Simulation summary

Compound & Symmetry & System & Method & Remark & Result & measured \\
\hline
intermetallic AuCuSnBi & P3m1 & (11-20)-oriented surface, 4.4 Å slab & DFT (r2SCAN) & doubtful & near-Fermi-level density of states (DOS, window half-width ≈ 0.2 eV) 0.439 states/eV per atom & - \\
F$_6$RbSb & R-3 & (11-20)-oriented surface, 11.6 Å slab & DFT-PBEsol & - & γ$_{surf}$ 0.08 J m⁻² & - \\
LaYNb$_2$O$_8$ (lanthanum yttrium niobium oxide) & C2 & neutral vacant Nb site ($\mathrm{Va_{Nb}}$) (site 2 of 2), 24-atom supercell & DFT (r2SCAN) & - & calculated largest gap near E$_F$ 2.419 eV; calculated energy gap between occupied and unoccupied states 1.278 eV & - \\
beta-InSe & P6$_3$/mmc & ultrathin sheet, 1 ML & PBE+D4 & - & electron affinity (EA) 4.49 eV & InSe (layered, R3m): electron affinity = 4.45 eV (few layers) \\